{"formula": "orthorhombic MgNi₂Ge(211)", "sg": "Pnma, #62", "case": "without spin polarization", "xc": "r2SCAN meta-GGA", "surface energy per unit area [J m⁻²]": 1.37}
{"formula": "monoclinic Li₃Hf₉Ni₃Pd₅PtAl₃Sn₆", "sg": "Cm, #8", "xc": "r2SCAN meta-GGA", "G-modulus [GPa]": 74, "Young's modulus of elasticity [GPa]": 187}
{"formula": "monoclinic CaHf₂Ti₂N₅", "sg": "C2/m, #12", "xc": "r2SCAN meta-GGA", "ρ [g cm⁻³]": 8.38, "decomposition energy ΔEd (compound minus competing phases) [meV/atom]": 107, "cohesive energy per atom [eV/atom]": 6.60, "electronic density of states at the Fermi level N(EF) [per eV per atom]": 0.29}
{"formula": "ZnBe3Se4", "sg": "Pmn21", "xc": "r2SCAN meta-GGA", "theoretical Eg [eV]": 3.37}
{"formula": "tetragonal CuAlGe₂P₄(100)", "sg": "I-4, #82", "case": "slab: large", "xc": "the study of adsorption in HSE06+D4 (starting from r2SCAN's structures)", "remark": "at this coverage", "adsorption energy ΔE_H calculated with HSE06+D4 [eV]": 0.20}
{"formula": "monoclinic V₂W₄O₁₇", "sg": "C2/m, #12", "xc": "r2SCANh", "theoretical minimum direct energy gap [eV]": 3.06, "ρ [g cm⁻³]": 5.81, "decomposition energy ΔEd (compound minus competing phases) [meV/atom]": 77}
{"formula": "orthorhombic Y₃ReO₇", "sg": "C222₁, #20", "xc": "HSE06 hybrid DFT", "theoretical Eg [eV]": 1.83}
{"formula": "monoclinic NiThS₂", "sg": "P2₁/c, #14", "xc": "r2SCANh", "theoretical minimum direct energy gap [eV]": 1.10, "theoretical band gap in the presence of spin-orbit coupling [eV]": 1.09, "ρ [g cm⁻³]": 7.77, "decomposition energy ΔEd (compound minus competing phases) [meV/atom]": 98}
{"formula": "SiS2F12", "sg": "R-3", "xc": "r2SCAN+rVV10", "ρ [g cm⁻³]": 2.74, "decomposition energy ΔEd (compound minus competing phases) [meV/atom]": 16, "cohesive energy per atom [eV/atom]": 3.78}
{"formula": "AgCuReCl6", "sg": "R-3", "case": "(0001) surface", "xc": "the study of adsorption in HSE06 (starting from r2SCAN+rVV10's structures)", "CO adsorption energy (HSE06) [eV]": -0.51}
{"formula": "triclinic ZnFe₂(SeO₄)₄(001)", "sg": "P-1, #2", "case": "on: anion", "xc": "r2SCAN+U", "adsorption energy of atomic hydrogen on a surface anion [eV]": -0.65}
{"formula": "monoclinic Ca₂YGa₃HfSi₂O₁₄", "sg": "C2, #5", "xc": "HSE06 hybrid DFT", "theoretical minimum direct energy gap [eV]": 5.87, "ρ [g cm⁻³]": 4.86, "decomposition energy ΔEd (compound minus competing phases) [meV/atom]": 23}
{"formula": "orthorhombic K₃TaO₄", "sg": "Pnma, #62", "xc": "r2SCAN+rVV10", "average volume per atom [Å3/atom]": 17.5}
{"formula": "Sr3Ni6As2P4", "sg": "Immm", "xc": "r2SCAN meta-GGA", "enthalpy of formation [eV/atom]": -0.83}
{"formula": "orthorhombic SrNiIn₄(100)", "sg": "Cmcm, #63", "case": "without spin polarization", "xc": "r2SCAN meta-GGA", "surface energy per unit area [J m⁻²]": 0.81}
{"formula": "orthorhombic YOsIr", "sg": "Amm2, #38", "xc": "r2SCAN meta-GGA", "bulk modulus K [GPa]": 217}
{"formula": "monoclinic Ti₄NbOs", "sg": "C2/m, #12", "xc": "r2SCAN meta-GGA", "remark": "the magnetic order is undecided", "net magnetic moment μ [μ_B/atom]": 0.04}
{"formula": "trigonal Al₂CS(0001)", "sg": "P-3m1, #164", "xc": "r2SCAN meta-GGA", "surface energy per unit area [J m⁻²]": 0.03}
{"formula": "monoclinic MgHf₂N₃", "sg": "C2/m, #12", "xc": "r2SCAN meta-GGA", "enthalpy of formation [eV/atom]": -1.75}
{"formula": "Mo2P", "sg": "Pnma", "xc": "r2SCAN meta-GGA", "bulk modulus K [GPa]": 239}
{"formula": "Cu7Se4", "sg": "Pnma", "xc": "a search for other structures (r2SCAN, from learned potentials' guesses)", "energy of the lowest-lying other polymorph found by crystal structure prediction with respect to the given structure [meV/atom]": -3}
{"formula": "trigonal Li₃LaN₂", "sg": "P-3m1, #164", "xc": "r2SCAN meta-GGA", "average volume per atom [Å3/atom]": 11.3}
{"formula": "tetragonal Hf₂NbSi₂(301)", "sg": "P4/mbm, #127", "xc": "r2SCAN meta-GGA", "surface energy per unit area [J m⁻²]": 2.47}
{"formula": "hexagonal In₂W₂N₃", "sg": "P-6m2, #187", "xc": "r2SCAN+rVV10", "average volume per atom [Å3/atom]": 13.5}
{"formula": "BeTiN2", "sg": "P63mc", "xc": "r2SCAN meta-GGA", "G-modulus [GPa]": 123, "Young's modulus of elasticity [GPa]": 315}
{"formula": "Hf3Pt2CuInSn2", "sg": "Imm2", "xc": "r2SCAN meta-GGA", "G-modulus [GPa]": 71, "Young's modulus of elasticity [GPa]": 182}
{"formula": "monoclinic Li₂HgSiO₄", "sg": "Pc, #7", "xc": "r2SCAN meta-GGA", "bulk modulus K [GPa]": 81}
{"formula": "AgVP2S6", "sg": "P2/c", "xc": "r2SCAN+rVV10", "average volume per atom [Å3/atom]": 20.5, "expt.": "volume 20.47 Å³/atom (diffraction)"}
{"formula": "Al7P5Se3", "sg": "P3m1", "xc": "r2SCAN+rVV10", "bulk modulus K [GPa]": 69}
{"formula": "cubic TlRh₂O₄(111)", "sg": "Fd-3m, #227", "xc": "r2SCAN meta-GGA", "surface energy per unit area [J m⁻²]": 0.82}
{"formula": "tetragonal CsNb₁₆Si₄Te₁₆", "sg": "P4/m, #83", "xc": "r2SCAN+rVV10", "enthalpy of formation [eV/atom]": -0.75}
{"formula": "orthorhombic Tl₂PbTiO₄", "sg": "Pmn2₁, #31", "xc": "HSE06 hybrid DFT", "theoretical Eg [eV]": 2.57}